Y2Co4Si3P (P4mm), -2% uniaxial strain along [110]; r2SCAN; cell parameter a: 3.831 Å; lattice parameter c: 9.620 Å; D_calc: 6.220 g/cm3; mean NN distance: 2.376 Å; minimum first-shell distance around P: 2.211 Å; longest P–neighbour distance in the first coordination sphere: 2.466 Å
C7H8N2O2 (P-1, no. 2); rVV10; cell parameter a: 4.308 Å; D_calc: 1.465 g/cm3; mean NN distance: 1.145 Å [experimental value: a = 4.462, b = 9.275, c = 10.541 Å (single crystal, 223 K, single-crystal X-ray diffraction, on the paper's own axes)]
Ca2MoO4 (Cmce, no. 64), under 8 GPa; r2SCAN; cell parameter a: 12.53 Å; cell parameter along the b axis: 5.224 Å; lattice parameter c: 5.228 Å; D_calc: 4.658 g/cm3; mean NN distance: 2.051 Å; avg. NN distance at the Mo site (6 neighbors): 1.972 Å
CuCl2 (copper(II) chloride), isolated sheet, uniaxially strained in-plane by -1.2%, normal to a shortest lattice vector; r2SCAN; cell parameter a: 3.307 Å; cell parameter along the b axis: 6.811 Å; mean NN distance: 2.280 Å; thickness t measured between outermost atomic centres: 2.729 Å; minimum first-shell distance around Cl: 2.280 Å; longest Cl–neighbour distance in the first coordination sphere: 2.280 Å